r²SCAN gives the (10-10) surface of MnHfF6 (R-3) (6.7 Å film) a largest spin moment on one atom of 4.445 μB.
SCAN predicts that MoPO4 (Cmcm) (remark: not the ground state) has a largest spin moment on one atom of 2.568 μB.
mBEEF predicts that a (10-10)-oriented surface of MgVN2 (R-3m) (6.7 Å slab) has a largest spin moment on one atom of 1.683 μB.
r²SCAN gives hafnium at the lanthanum position in NaCaLaF6 (P3) (1 in every 6 substituted) a largest spin moment on one atom of 0.182 μB.
r2SCAN+D3(BJ) gives chromium silicon telluride (R-3) a largest spin moment on one atom of 3.319 μB. Experimentally, it has an ordered moment of 2.8 μB (rhombohedral van der Waals layered, single crystal, for Cr, 2 K, isothermal magnetization).
TASK gives Ba substituting for La in SrLa2O4 (Cmcm) (12.5% Ba) (remark: doubtful: the cells may differ in a second way, such as a distortion that only some of them made, so their differences needn't come from the stated change) a largest spin moment on one atom of 0.194 μB.
HSE predicts that a (11-20)-oriented surface of KSmS2 (R-3m) (4.1 Å slab) has a largest spin moment on one atom of 5.024 μB.
r2SCAN+D3(BJ)-ATM predicts that vanadium(III) oxyfluoride (P4_12_12) has a largest spin moment on one atom of 1.643 μB.
r2SCAN+D3(BJ) predicts that the (010) surface of HfNb2TiO8 (Cmm2) (10.1 Å film) has a largest spin moment on one atom of 0.605 μB.
HSE gives a (10-10)-oriented surface of Ba3FeSb2O6 (P-3m1) (15.0 Å slab) (remark: not the ground state) a largest spin moment on one atom of 3.920 μB.
r²SCAN predicts that a (110)-oriented surface of MnPd4Al5 (P4/mmm) (4.3 Å slab) has a largest spin moment on one atom of 4.062 μB.
HSE03 predicts that a (100)-oriented surface of LaFe2AlO6 (Imm2) (8.4 Å slab) has a largest spin moment on one atom of 4.109 μB.
DFT-LDA gives a neutral fluorine vacancy defect (site 3 of 5) in BaAgF5 (P-1) (supercell of 28 atoms) (remark: doubtful: a label or description may not fit the structure that was computed) a largest spin moment on one atom of 0.480 μB.
GAM gives spinel nickel germanate a largest spin moment on one atom of 1.530 μB. As measured, it has an ordered moment of 2.2 μB (spinel, for Ni, neutron diffraction).
GGA-PBEsol predicts that NaNdSe2 (R-3m) has a largest spin moment on one atom of 3.066 μB.
N12-SX predicts that MgMnBi2S4Cl2 (C2/m) (remark: not the ground state) has a largest spin moment on one atom of 4.379 μB.